Computed values

formula, symmetry, system, functional, remark, result, measured
Cd1 Hg1 Mg1 Te3, No. 44, -, r2SCAN, -, cell volume per atom 34.8 A^3/atom, -
ordered Cs0.5Na0.5LiSnS2, No. 8, -, PBEsol, without LO-TO splitting, highest Γ-point phonon frequency 460 1/cm, -
ordered Sc2In0.5Al0.5, No. 187, -, PBEsol, -, cell volume per atom 21.5 A^3/atom, -
Ag1 C1 Sc1 Y2, No. 123, cell parameters taken from MgY2ScC, LDA, -, density of states within about 0.2 eV of the Fermi energy 1.182 states/eV per atom, -
Ir1 Li1 S2, No. 164, -, r²SCAN+D3(BJ)-ATM, -, total (electronic + ionic) dielectric constant 14.2, -
Ca2 F6 Mg1, No. 162, under uniaxial strain of -3% in the [0001] direction, PET-OMat-S (machine-learned potential), -, cell volume per atom 13.8 A^3/atom, -
Cu5 Si1, No. 189, under uniaxial strain of -1% in the [11-20] direction, r2SCAN, -, "density of states within about 0.2 eV of the Fermi energy 0.298 states/eV per atom; elastic strain energy 0.544 meV/atom; uniaxial stress (+ tensile, − compressive) -1.299 GPa", -
Al1 Li1 O2, No. 166, -, RPA@r²SCAN, -, E_f -2.82 eV/atom, "Al1 Li1 O2 (P41212): formation enthalpy -1190 kJ/mol (298 K, Kubaschewski's thermochemical tables)"
Ti2NbSi2, P4/mbm, "+3% uniaxial strain along [110], other dimensions held", HSE12s+SOC, -, "density of states within about 0.2 eV of the Fermi energy 0.366 states/eV per atom; elastic strain energy 14.58 meV/atom; uniaxial stress (+ tensile, − compressive) 9.965 GPa", -
As1 C2 In1 Ti4, No. 187, -, r2SCAN, -, density of states within about 0.2 eV of the Fermi energy 0.490 states/eV per atom, -
Be1 Cd1 P4 Si1 Sn1, No. 82, -, PBEsol, -, hole effective mass mh* harmonically averaged over directions 0.235 m0; modulus of rigidity (Hill average) 42.74 GPa; Young's modulus E in the Hill approximation 108.6 GPa; stiffness matrix element C11 116.2 GPa; stiffness matrix element C12 57.86 GPa; stiffness matrix element C13 59.64 GPa, -
F1 Na3 Te1, No. 221, under uniaxial strain of +3.6% in the [111] direction, LDA, without LO-TO splitting, highest Γ-point phonon frequency 251 1/cm, -
SrAs2Sc2O7, R32, -, PBEsol, -, cell volume per atom 17.7 A^3/atom, -
WMoC2, Pmm2, -, LDA, -, cell volume per atom 10.1 A^3/atom, -
Br3 Cs2 F1 H2, No. 42, -, ωB97X, -, cell volume per atom 32.0 A^3/atom, -
Hf1 Mn1 N2, No. 156, cell parameters taken from ZnHfN2, SCAN+rVV10, -, density of states within about 0.2 eV of the Fermi energy 0.171 states/eV per atom; average vF 1.980 10⁵ m/s; spin polarization near EF 42.06 %; largest local spin magnetic moment μ_spin 4.249 μ_B, -